Crystal	Symmetry	System	Functional	Remark	Result	experimental value
Na4O12IBr3	R3	-	r²SCAN	doubtful: it includes the strain energy of another functional's geometry	energy of mixing ΔE_mix (reference states: NaO₃Br and NaO₃I, both in space group P213) 3.297 meV/atom	-
CuPt-ordered InSb₀.₅As₀.₅	-	-	GGA-PBE	-	calculated electronic band gap 0.00 eV	InSb0.5As0.5 (alloy, zinc blende, F-43m): band gap 0.11 eV (film, 5 K, magneto-infrared transmission)
CdNa₂S₄Sn	I4̄2m	(001) slab, t_film = 6.6 Å	HSE06@PBE	-	E_vac − E_CBM 5.66 eV	-
CGeSn₂	R3m	(112̄0) slab, t_film = 4.0 Å	GGA-PBE	-	E_surf 0.42 J/m²	-
LiS₆Ti₃	P3̄m1	substitutional zirconium impurity at the titanium site (site 2 of 2), sublattice concentration 1/9	vdW-DF-C09	doubtful	density of electronic states g(E) within roughly 0.4 eV on either side of the Fermi level 0.343 states/eV per atom	-
HfMoO5	Cm	-	GGA-PBEsol	-	hole eff. mass (directional harmonic avg.) 4.044 m₀	-
AlBN₂	P3m1	substitutional carbon impurity at the nitrogen site (next to 1 Al and 3 B), 12.5% C-doped, under -1% (0001) epitaxial strain	GGA-PBEsol	-	unit-cell edge length a 2.823 angstrom; unit-cell parameter c 4.731 angstrom; average distance from the dopant site to its 4 nearest neighbors 1.779 angstrom; relative change in mean atomic volume 1.050 %	-
germanium diselenide (GeSe₂)	P3̄m1	freestanding sheet, number of layers: 3	RPBE+D3	-	density of electronic states g(E) within roughly 0.2 eV on either side of the Fermi level 0.221 states/eV per atom	-
I₂Te₂Th	C2/m	freestanding sheet, number of layers: 3	r²SCAN+rVV10	-	calculated min. direct gap 1.254 eV	-
As₄Ga₄InSb	R3m	(112̄0) slab, t_film = 4.1 Å	HSEsol	-	E_vac − E_CBM 3.52 eV	-
antimony(III) telluride (Sb₂Te₃)	R3̄m	freestanding sheet, number of layers: 3	r²SCAN+rVV10	-	valence band maximum below the vacuum level 4.60 eV	-
zinc-blende indium bismuthide	-	(110) slab, t_film = 14.5 Å	GGA-PBE	-	vacuum work function 4.13 eV	-
monoclinic lanthanum tantalate	-	-	SevenNet-0 (machine-learned potential)	-	mean atomic volume 14.0 Å3/atom	volume 13.58 Å³/atom (diffraction)
rock-salt hafnium carbide	-	substitutional oxygen impurity at the carbon site, sublattice concentration 1/16	GGA-PBE	-	unit-cell edge length a 4.643 angstrom; average distance from the dopant site to its 6 nearest neighbors 2.374 angstrom; relative change in mean atomic volume -0.266 %	-
CaSb₂Zn₂	P3̄m1	substitutional strontium impurity at the calcium site, sublattice concentration 1/6	GGA-PBE	-	density of electronic states g(E) within roughly 0.4 eV on either side of the Fermi level 0.064 states/eV per atom	-
BiSb₃Te₆	-	substitutional chlorine impurity at the tellurium site (site 2 of 6) in a sheet, sublattice concentration 1/12	GGA-PBE	doubtful	net magnetic moment of the simulation cell (spin only) 0.295 μB; largest on-site spin moment 0.019 μB	-
ZrTi2N3	P-3m1	-	PW91	-	calculated electronic band gap 0.00 eV	-
CGe₃Si₂	P3m1	substitutional arsenic impurity at the germanium site (next to 3 Ge and 1 Si), sublattice concentration 1/12	GFN1-xTB (tight binding)	-	density of electronic states g(E) within roughly 0.4 eV on either side of the Fermi level 0.175 states/eV per atom	-
Nb3W3C5	Cm	-	GGA-PBE	-	calculated electronic band gap 0.00 eV	-
ordered GaTe₀.₅Se₀.₅	P3̄m1	freestanding sheet, layer number N = 1	PBE+D3(BJ)	doubtful	E_vac − E_CBM 3.81 eV	-
AlGaInP₃	Cm	-	WC	doubtful	electron effective mass m* 0.34 m₀	-
Sn4S7Se	Pm	-	PBE+D3(BJ)	-	unit-cell edge length a 6.381 angstrom; unit-cell edge length b 3.686 angstrom; unit-cell parameter c 11.73 angstrom	-
CaHf₂MgP₄	P4/mmm	neutral calcium vacancy, 32-site supercell, all Δμ = 0 relative to the elemental phases	SevenNet-0 (machine-learned potential)	-	defect formation energy 3.02 eV	-
TiGeSi	Fdd2	(100) surface, 6.2 Å film	LDA	-	vacuum work function 4.09 eV	-
BiS₄Sc₃Se₂	-	freestanding sheet	PBE+SOC	doubtful	E_vac − E_CBM 5.12 eV	-
MgHgTe2	R3m	(11-20) surface, 4.6 Å film	GGA-PBEsol	-	E_surf 0.23 J/m²	-
Ga2Al3P5	Imm2	neutral Ga-on-Al antisite (site 2 of 2), 30-atom cell, from the pure elements	PET-MAD-S 1.6+D3(BJ) (machine-learned potential)	-	defect formation energy 0.39 eV	-
GeSi₃Sn₂	Imm2	(100) slab, 4.1 Å slab, dangling bonds saturated with H	GGA-PBE	-	surface energy referenced to the bulk and molecular H₂ 0.214 J/m²	-
AlAs₃In₂	I4̄m2	(100) slab, t_film = 8.4 Å	GGA-PBE	doubtful: it includes the strain energy of another functional's geometry	E_surf 0.51 J/m²	-
Al₃C₃Sc	P6₃/mmc	neutral aluminum self-interstitial, 42-site supercell, all Δμ = 0 relative to the elemental phases	PET-OMat-S (machine-learned potential)	-	defect formation energy 3.72 eV	-
orthorhombic manganese phosphide	-	-	GGA-PBE	-	net magnetization 0.70 μB per atom	saturation moment per atom 0.645 μB (MnP type, in a saturating field, ferromagnetic state; metamagnetic below 50 K)
Al₂As₃GaInSb	Cm	-	HSE	doubtful: it includes the strain energy of another functional's geometry	energy of mixing ΔE_mix (reference states: InGa₃As₃Sb and InAl₃As₃Sb, both in space group Cm) 4.147 meV/atom	-